{"formula": "Cu2MnTi3P6O24", "sg": "P1", "xc": "r2SCAN+U", "total density of states (TDOS) at EF [per eV per atom]": 0.22, "Sommerfeld constant without mass enhancement [mJ/(mol K²)]": 18.4}
{"formula": "Mn4WSc", "sg": "F-43m", "xc": "r²SCAN", "paramagnetic Curie temperature θp [K]": -910}
{"formula": "a-Ti0.9Mg0.1O1.9/4H-SiC stack", "xc": "r²SCAN", "remark": "a learned potential made the glass", "dielectric film density [g/cm³]": 3.285, "ε∞ of the gate dielectric": 4.474}
{"formula": "Ca3F7", "sg": "C2/m", "xc": "r²SCAN", "vibrational entropy S_vib at T = 50 K [J/(mol K)]": 13}
{"formula": "AlGaSb2", "sg": "R3m", "case": "Al_i center, optimal growth conditions for forming the defect", "xc": "r2SCAN+rVV10 with HSE06 band edges", "remark": "further charges may be stable", "defect formation energy at mid-gap [eV]": 1.59}
{"formula": "WO8P2", "sg": "C2/m", "case": "Sb_W center, optimal growth conditions for forming the defect", "xc": "r2SCAN+rVV10 with HSE06 band edges", "E_f(q = 0, EF = E_VBM) [eV]": 2.33, "E_f(q = -1, EF = E_VBM) [eV]": 4.70}
{"formula": "GaInAg2S4", "sg": "I-4", "xc": "r²SCAN", "effective mass of the hole polaron [m₀]": 0.99}
{"formula": "OsCrAcO6", "sg": "P312", "xc": "r2SCAN+U", "Os-site Vzz [×10²¹ V/m²]": -19.9, "EFG asymmetry parameter η at the Os site": 0.20, "magnitude of e²qQ/h at the Os site [MHz]": 413, "highest pure quadrupole resonance frequency of osmium [MHz]": 208}
{"formula": "Mn2PdPt", "sg": "I4/mmm", "xc": "r²SCAN", "Pt-site Vzz [×10²¹ V/m²]": 10.7, "EFG asymmetry parameter η at the Pt site": 0.00}
{"formula": "ZnSrOSe", "sg": "P6_3mc", "case": "mobile holes (h⁺)", "xc": "HSE06 + SOC", "peak thermoelectric power factor per relaxation time at 300 K for a thermopower magnitude of 100 μV/K or more [×10¹⁰ W/(m K² s)]": 4.0, "peak thermoelectric power factor per relaxation time at 600 K for a thermopower magnitude of 100 μV/K or more [×10¹⁰ W/(m K² s)]": 17}
{"formula": "Rh2BaP2", "sg": "I4/mmm", "xc": "r²SCAN", "electronic thermal expansion coefficient αel [ppm/K]": 0.5}
{"formula": "Nb2BaO6", "sg": "Pbam", "case": "Mo_Nb center, optimal growth conditions for forming the defect", "xc": "r2SCAN with HSE06 band edges", "defect formation energy at mid-gap [eV]": -0.34}
{"formula": "Ir2BaP2", "sg": "I4/mmm", "xc": "r²SCAN", "magnitude of e²qQ/h at the Ir site [MHz]": 60.7, "highest pure quadrupole resonance frequency of iridium [MHz]": 30.4}
{"formula": "Zn8PtIr2", "sg": "Cmmm", "xc": "r²SCAN", "Ir-site Vzz [×10²¹ V/m²]": -6.88, "EFG asymmetry parameter η at the Ir site": 0.92, "magnitude of e²qQ/h at the Ir site [MHz]": 136, "highest pure quadrupole resonance frequency of iridium [MHz]": 76.9, "Pt-site Vzz [×10²¹ V/m²]": -15.0, "EFG asymmetry parameter η at the Pt site": 0.36}
{"formula": "VDyO4", "sg": "I4_1/amd", "case": "r²SCAN-relaxed geometry", "measured": "band gap 3.72 eV (powder, diffuse reflectance)", "xc": "G0W0@r2SCAN", "remark": "4f levels left out", "computed minimum direct band gap [eV]": 4.93}
{"formula": "La3Ir2Pd2Sn4", "sg": "Immm", "xc": "r²SCAN", "Ir-site Vzz [×10²¹ V/m²]": -5.44, "EFG asymmetry parameter η at the Ir site": 0.60, "magnitude of e²qQ/h at the Ir site [MHz]": 107, "highest pure quadrupole resonance frequency of iridium [MHz]": 56.8}
{"formula": "TlI(001)/ZnSe(110) interface", "xc": "r2SCAN+rVV10 with HSE06 band edges", "remark": "this method missed its lab check", "conduction band step from ZnSe to TlI [eV]": -0.59}
{"formula": "IrMn3", "sg": "P4/mmm", "case": "Mössbauer signal from 193Ir nuclei", "xc": "r²SCAN", "iridium quadrupole splitting Δ [mm/s]": -0.52, "Ir-site Vzz [×10²¹ V/m²]": -3.37, "EFG asymmetry parameter η at the Ir site": 0.00}
{"formula": "Ag2CaF6", "sg": "P-1", "xc": "r2SCAN+rVV10", "hole mass along the a-axis [m₀]": 2.4}
{"formula": "CuBaSe2", "sg": "P4/nmm", "xc": "r2SCAN+rVV10", "CIELAB b*": -7}
{"formula": "Cu3Ni", "sg": "P6_3/mmc", "xc": "r²SCAN", "width of the hyperbolic region [eV]": 0.00}
{"formula": "GdCuW2O8", "sg": "P-1", "xc": "r2SCAN + SOC", "magnetocrystalline anisotropy energy per unit volume [MJ/m³]": 0.18, "magnetic anisotropy ΔE [meV per magnetic atom]": 0.17}
{"formula": "Rb2Pd3Se4", "sg": "Fddd", "xc": "r2SCAN+rVV10 and r2SCAN", "polaronic electron mass [m₀]": 1.0, "effective mass of the hole polaron [m₀]": 2.1}
{"formula": "AuLaSe2", "sg": "Pbcm", "xc": "r2SCAN+rVV10", "magnitude of e²qQ/h at the Au site [MHz]": 529, "highest pure quadrupole resonance frequency of gold [MHz]": 274}